Computed values

When La2AuGe3Si3 (space group Amm2) (at 1 GPa) is calculated with DFT-PBE, the average DOS within approximately ±0.2 eV of the Fermi level is 0.304 states/eV per atom. When Rb₂AgCrF₆ (space group Fm3̄m) (ε_[110] = -3%, uniaxial) is calculated with DFT (LDA), the largest local magnetic moment (spin contribution) is 2.988 Bohr magnetons. When PbSi6C7 (space group R3m) is calculated with MACE-MPA-0 (machine-learned potential), the average volume per atom is 11.7 A^3/atom. Measurements on MgS (Fm-3m) find a volume of 17.61 Å³/atom (diffraction). We ran DFT-PBE on rock-salt MgS and found that its average volume per atom is 18.2 A^3/atom.